Simulation summary

crystal & space group & experimental value & theory & remark & result \\
\hline
Zr2AuAl & P4/mmm & - & DFT (r2SCAN) & - & volume 19.3 Å³ per atom \\
Ca2AgAu3Zn4 & P-4m2 & - & DFT (r2SCAN) & - & energy of formation -0.47 eV per atom \\
BaSnSb & P4/nmm & - & r²SCAN+rVV10 & - & field gradient Vzz (Ba) 8.50 ×10²¹ V/m²; field gradient's asymmetry (Ba) 0.00; quadrupole coupling size (Ba) 48.5 MHz; highest NQR line (Ba) 24.2 MHz; field gradient Vzz (Sn) -22.5 ×10²¹ V/m²; field gradient's asymmetry (Sn) 0.00 \\
LaPt₂Al₃ & P6/mmm & - & DFT (r2SCAN) & - & interband ε2 (3 eV) 7.9; interband ε2 (5 eV) 8.5 \\
HfVF6 & Fm-3m & - & r²SCAN+U & - & mean spins with what they induce (V) 3 μB \\
Sc₃Zr₃IrTe₂ & P6̄2m & - & DFT (r2SCAN) & - & volume 22.1 Å³ per atom \\
Sc₂MgCu₂Au₂Al & P4̄m2 & - & DFT (r2SCAN) & - & absorption of a small sphere in water (400 to 700 nm) 25 μm²/μm³; absorption of a small sphere in water (700 to 1350 nm) 5.1 μm²/μm³ \\
eta-carbide Ti₃NiAl₂C & - & - & DFT (r2SCAN) & metallic, and in good metals electrons carry most of the heat & bulk over shear modulus 1.46; longitudinal sound speed 8.20 km/s; transverse sound speed 4.90 km/s; mean sound speed 5.43 km/s; Debye temperature 683 K; minimum lattice thermal conductivity 1.8 W/(m K) \\
MgIn₄Ga₄ & I4/mmm & - & DFT (r2SCAN) & - & resistivity times mean free path along worst axis 9.62 ×10⁻¹⁶ Ω m² \\
Ni₄Au₂Ge₇ & C2/m & - & DFT (r2SCAN) & - & unscreened plasma energy of free electrons 4.17 eV; least unscreened plasma energy over polarisations 2.60 eV; lowest plasmon 17.06 eV; plasmonic quality −ε1/ε2 at 633 nm 0.10; sunlight absorbed by an opaque piece 37 %; daylight through a 10 nm film 17 % \\
C₁₄H₁₄CdN₄S₂ & P2₁/c & - & r²SCAN+rVV10 & - & electron density of states mass 8.9 m_e; effective density of conduction states at 300 K 6.7e+20 per cm³; distance to the next conduction band 0.00 eV; hole mass 2.2 m_e; hole density of states mass 3.1 m_e; effective density of valence states at 300 K 1.3e+20 per cm³ \\
La₂Y₅Sc₂ & P1̄ & - & DFT (r2SCAN) & - & net moment 0.00 μB per atom \\
Ca₂Pt₄InGa₃ & P4̄m2 & - & DFT (r2SCAN) & - & nearest neighbours (Pt–Ga) 2.46 Å; nearest neighbours (Pt–In) 2.67 Å; nearest neighbours (Ca–Pt) 3.18 Å \\
Cu13Ge3WS16 & P-43n & - & DFT (r2SCAN) & - & interband ε2 (0.5 eV) 2.6; interband ε2 (0.75 eV) 0.65; interband ε2 (1 eV) 0.54; interband ε2 (1.25 eV) 2.1; interband ε2 (1.5 eV) 3.4; interband ε2 (2 eV) 6.5 \\
SrZnO₂ & Pnma & SrZnO2 (Pnma): band gap 3.95 eV (nanostructure, optical absorption edge) & GW (G0W0@r²SCAN) & - & computed least direct gap 4.41 eV; quasiparticle weight at valence top 0.77; quasiparticle weight at conduction bottom 0.83; computed band gap with spin-orbit coupling 4.41 eV; computed least direct gap with spin-orbit coupling 4.41 eV \\
Sc₃PdPt₂Ga₃ & P6̄2m & - & DFT (r2SCAN) & - & quadrupole coupling size (Pd) 94.4 MHz; highest NQR line (Pd) 28.3 MHz; field gradient Vzz (Ga) 4.78 ×10²¹ V/m²; field gradient's asymmetry (Ga) 0.85; quadrupole coupling size (Ga) 19.8 MHz; highest NQR line (Ga) 11.0 MHz \\